First-principles data

## ideal beta-cristobalite germanium dioxide (Fd$\bar{3}$m), pressurized to 1.5 GPa
DFT-PBE results
lattice parameter a: 7.960 Å
density: 2.756 g/cm3
mean nearest-neighbour distance: 1.723 Å
average nearest-neighbor distance at the 4-coordinate Ge site: 1.723 Å
observed: GeO2 (phase not stated) at ambient pressure: density 4.25 g/cm³

## HfZrTiN$_{3}$ (Imm2), (001) biaxial strain, ε = -0.75%
DFT-PBEsol results
lattice parameter a: 3.111 Å
cell parameter along the b axis: 4.406 Å
lattice constant c: 9.455 Å
density: 9.216 g/cm3
mean nearest-neighbour distance: 2.181 Å
distance from zirconium to the closest atom in its first coordination shell: 2.203 Å

## orthorhombic tungsten phosphide
DFT-PBE results
lattice parameter a: 5.754 Å
cell parameter along the b axis: 3.269 Å
lattice constant c: 6.252 Å
density: 12.13 g/cm3
mean nearest-neighbour distance: 2.474 Å
distance from tungsten to the closest atom in its first coordination shell: 2.474 Å
observed: a = 5.722, b = 3.243, c = 6.211 Å (MnP-type orthorhombic, 300 K, Pnma setting, powder X-ray diffraction, on the paper's own axes), density 12.4 g/cm³

## Ge$_{3}$Sc$_{2}$Se$_{3}$Te$_{3}$ (C2/m), -0.8% uniaxial strain parallel to [001]
DFT-PBE results
lattice parameter a: 12.82 Å
cell parameter along the b axis: 5.788 Å
lattice constant c: 8.078 Å
density: 5.351 g/cm3
mean nearest-neighbour distance: 2.783 Å
distance from scandium to the closest atom in its first coordination shell: 2.717 Å

## ZrSnS$_{4}$ (P2/m), -1% uniaxial strain parallel to [001]
PBE+D3(BJ) results
lattice parameter a: 5.753 Å
cell parameter along the b axis: 3.648 Å
lattice constant c: 6.347 Å
density: 4.218 g/cm3
mean nearest-neighbour distance: 2.558 Å
distance from sulfur to the closest atom in its first coordination shell: 2.555 Å

## ordered Cd$_{0.5}$Zn$_{0.5}$S (Ima2), (100) biaxial strain, ε = -4.5%
DFT (r2SCAN) results
lattice parameter a: 8.336 Å
cell parameter along the b axis: 7.644 Å
lattice constant c: 10.73 Å
density: 4.701 g/cm3
mean nearest-neighbour distance: 2.348 Å
distance from sulfur to the closest atom in its first coordination shell: 2.281 Å

## WSSe (P$\bar{6}$m2), pressurized to 3 GPa
PBE+D3(BJ) results
lattice parameter a: 3.187 Å
lattice constant c: 24.22 Å
density: 9.194 g/cm3
mean nearest-neighbour distance: 2.452 Å
distance from selenium to the closest atom in its first coordination shell: 2.513 Å
longest Se–neighbour distance in the first coordination sphere: 2.520 Å

## strontium gallium tantalate (I4/m), (001) biaxial strain, ε = +1%
DFT-PBE results
lattice parameter a: 5.675 Å
lattice constant c: 7.956 Å
density: 6.763 g/cm3
mean nearest-neighbour distance: 2.130 Å
distance from oxygen to the closest atom in its first coordination shell: 1.986 Å
longest O–neighbour distance in the first coordination sphere: 2.036 Å
observed: unstrained Sr2GaTaO6 (I4/m): a = 5.577 Å (X-ray powder diffraction)

## CoBi$_{2}$GeO$_{6}$ (R3), (0001) biaxial strain, ε = -1.5%
DFT (LDA) results
lattice parameter a: 5.410 Å
lattice constant c: 13.47 Å
density: 9.415 g/cm3
mean nearest-neighbour distance: 1.990 Å
distance from germanium to the closest atom in its first coordination shell: 1.864 Å
longest Ge–neighbour distance in the first coordination sphere: 1.936 Å

## BaMoS$_{3}$ (P6$_{3}$/mmc), (11$\bar{2}$0) biaxial strain, ε = -1.6%
DFT-PBEsol results
lattice parameter a: 6.581 Å
lattice constant c: 5.664 Å
density: 5.078 g/cm3
mean nearest-neighbour distance: 2.590 Å
distance from sulfur to the closest atom in its first coordination shell: 2.410 Å
longest S–neighbour distance in the first coordination sphere: 2.421 Å

## gamma-lithium beryllium silicate, (001) biaxial strain, ε = -1%
DFT-PBEsol results
lattice parameter a: 6.791 Å
cell parameter along the b axis: 6.852 Å
lattice constant c: 6.167 Å
density: 2.662 g/cm3
mean nearest-neighbour distance: 1.707 Å
distance from silicon to the closest atom in its first coordination shell: 1.634 Å
observed: unstrained Li2BeSiO4 (liberite, Pc): density 2.688 g/cm³

## Ti$_{2}$N$_{2}$O (Cmc2$_{1}$)
DFT-PBEsol results
lattice parameter a: 10.03 Å
cell parameter along the b axis: 5.983 Å
lattice constant c: 5.427 Å
density: 2.849 g/cm3
mean nearest-neighbour distance: 1.845 Å

## simple cubic antimony
DFT-PBEsol results
lattice parameter a: 3.068 Å
density: 7.003 g/cm3
mean nearest-neighbour distance: 3.068 Å
observed: a = 3.16 Å (diffraction); Sb (trigonal, R-3m): density 6.62 g/cm³ (293 K)

## In$_{2}$GaAlO$_{6}$ (R3), -1.5% uniaxial strain parallel to [1$\bar{1}$00]
DFT-PBEsol results
lattice parameter a: 5.159 Å
lattice constant c: 13.64 Å
density: 6.622 g/cm3
mean nearest-neighbour distance: 1.951 Å
distance from gallium to the closest atom in its first coordination shell: 1.935 Å
longest Ga–neighbour distance in the first coordination sphere: 2.109 Å

## TiSiO4 (P-3m1)
DFT (r2SCAN) results
lattice parameter a: 5.424 Å
lattice constant c: 9.501 Å
density: 1.920 g/cm3
mean nearest-neighbour distance: 1.686 Å

## Co4Hf4Si7 (I4/mmm), +1% biaxial strain in the (001) plane
DFT-PBE results
lattice parameter a: 12.98 Å
lattice constant c: 5.020 Å
density: 8.997 g/cm3
mean nearest-neighbour distance: 2.487 Å
distance from silicon to the closest atom in its first coordination shell: 2.373 Å
longest Si–neighbour distance in the first coordination sphere: 2.843 Å
observed: unstrained Co4Hf4Si7 (Co4Zr4Ge7 type, I4/mmm): a = 12.73, c = 5.02 Å

## CaYb (Pmmn)
DFT-PBEsol results
lattice parameter a: 3.792 Å
cell parameter along the b axis: 5.404 Å
lattice constant c: 15.19 Å
density: 4.548 g/cm3
mean nearest-neighbour distance: 3.772 Å
distance from calcium to the closest atom in its first coordination shell: 3.782 Å

## Cs2LiInI6 (P4/mmm), at 2 GPa
DFT-PBEsol results
lattice parameter a: 5.730 Å
lattice constant c: 11.28 Å
density: 5.150 g/cm3
mean nearest-neighbour distance: 3.033 Å
distance from lithium to the closest atom in its first coordination shell: 2.862 Å
longest Li–neighbour distance in the first coordination sphere: 2.865 Å

## In$_{3}$Ga$_{2}$AlN$_{6}$ (Cm)
DFT (r2SCAN) results
lattice parameter a: 12.31 Å
cell parameter along the b axis: 3.336 Å
lattice constant c: 7.994 Å
density: 6.233 g/cm3
mean nearest-neighbour distance: 1.985 Å
conventional unit-cell parameter β: 105.0 °

## Ca$_{8}$Rh$_{2}$Co$_{3}$ (Pm$\bar{3}$m)
DFT-PBE results
lattice parameter a: 6.864 Å

## tetragonal SrTiO3 (I4/mcm), +1% uniaxial strain along [001]
DFT-PBEsol results
lattice parameter a: 5.471 Å
lattice constant c: 7.887 Å
density: 5.162 g/cm3
mean nearest-neighbour distance: 2.086 Å
distance from oxygen to the closest atom in its first coordination shell: 1.946 Å
longest O–neighbour distance in the first coordination sphere: 1.972 Å
observed: unstrained SrTiO3 (tausonite, cubic perovskite, Pm-3m): density 5.12 g/cm³; unstrained SrTiO3 (tetragonal, I4/mcm): a = 5.51, c = 7.798 Å (below 105 K)

## FeCoSi$_{4}$ (Cmce)
DFT-PBE results
lattice parameter a: 10.12 Å
cell parameter along the b axis: 7.753 Å
lattice constant c: 7.799 Å

## MoWSSe3 (P3m1), -1.5% uniaxial strain along [0001]
rev-vdW-DF2 results
lattice parameter a: 3.271 Å
lattice constant c: 12.68 Å
density: 7.754 g/cm3
mean nearest-neighbour distance: 2.501 Å
distance from selenium to the closest atom in its first coordination shell: 2.538 Å
longest Se–neighbour distance in the first coordination sphere: 2.540 Å

## FeB-type titanium monosilicide (Pnma)
DFT (LDA) results
lattice parameter a: 6.408 Å
cell parameter along the b axis: 3.594 Å
lattice constant c: 4.929 Å
density: 4.445 g/cm3
mean nearest-neighbour distance: 2.450 Å
distance from silicon to the closest atom in its first coordination shell: 2.377 Å
observed: a = 6.55, b = 3.64, c = 4.99 Å (published cell of synthetic TiSi, on the paper's own axes), density 4.21 g/cm³ (X-ray)

## GdTiGe (I4/mmm), (001) biaxial strain, ε = -2%
DFT-PBEsol results
lattice parameter a: 3.922 Å
lattice constant c: 15.68 Å
density: 7.647 g/cm3
mean nearest-neighbour distance: 2.778 Å
distance from gadolinium to the closest atom in its first coordination shell: 2.919 Å
longest Gd–neighbour distance in the first coordination sphere: 3.593 Å
observed: unstrained GdTiGe (I4/mmm): a = 4.065, c = 15.454 Å (diffraction)

## ZrVS$_{4}$ (P$\bar{3}$m1), (0001) biaxial strain, ε = +0.5%
PBE+D3(BJ) results
lattice parameter a: 3.465 Å
lattice constant c: 11.07 Å
density: 3.900 g/cm3
mean nearest-neighbour distance: 2.464 Å
distance from zirconium to the closest atom in its first coordination shell: 2.525 Å
longest Zr–neighbour distance in the first coordination sphere: 2.525 Å

## Cu2SSe (P3m1), +1% biaxial strain in the (0001) plane
DFT-PBEsol results
lattice parameter a: 3.873 Å
lattice constant c: 16.74 Å
density: 5.456 g/cm3
mean nearest-neighbour distance: 2.280 Å
distance from selenium to the closest atom in its first coordination shell: 2.260 Å
longest Se–neighbour distance in the first coordination sphere: 2.393 Å

## CuPt-ordered In$_{0.5}$Ga$_{0.5}$P, (0001) biaxial strain, ε = -2%
DFT-PBE results
lattice parameter a: 3.972 Å
lattice constant c: 20.13 Å
density: 4.465 g/cm3
mean nearest-neighbour distance: 2.416 Å
distance from gallium to the closest atom in its first coordination shell: 2.373 Å
longest Ga–neighbour distance in the first coordination sphere: 2.418 Å

## SnBiSbTe4, sheet
DFT-PBE results
lattice parameter a: 4.412 Å
mean nearest-neighbour distance: 3.106 Å
thickness excluding van der Waals radii: 11.23 Å
distance from bismuth to the closest atom in its first coordination shell: 3.075 Å
longest Bi–neighbour distance in the first coordination sphere: 3.293 Å

## lithium niobite (P6$_{3}$/mmc), (0001) biaxial strain, ε = +0.5%
DFT-PBE results
lattice parameter a: 2.934 Å
lattice constant c: 10.50 Å
density: 5.593 g/cm3
mean nearest-neighbour distance: 2.140 Å
distance from oxygen to the closest atom in its first coordination shell: 2.136 Å
longest O–neighbour distance in the first coordination sphere: 2.150 Å
observed: unstrained LiNbO2 (P63/mmc): a = 2.9, c = 10.46 Å (experimental value quoted from earlier work)

## Ga3AlP3As (Cm), +1.5% biaxial strain in the (001) plane
DFT-PBE results
lattice parameter a: 13.24 Å
cell parameter along the b axis: 3.994 Å
lattice constant c: 6.758 Å
density: 3.821 g/cm3
mean nearest-neighbour distance: 2.406 Å
distance from phosphorus to the closest atom in its first coordination shell: 2.377 Å

## Pb$_{6}$SnS$_{7}$ (R$\bar{3}$m), pressurized to 3 GPa
DFT-PBE results
lattice parameter a: 4.161 Å
lattice constant c: 71.34 Å
density: 7.388 g/cm3
mean nearest-neighbour distance: 2.936 Å
distance from lead to the closest atom in its first coordination shell: 2.949 Å
longest Pb–neighbour distance in the first coordination sphere: 2.957 Å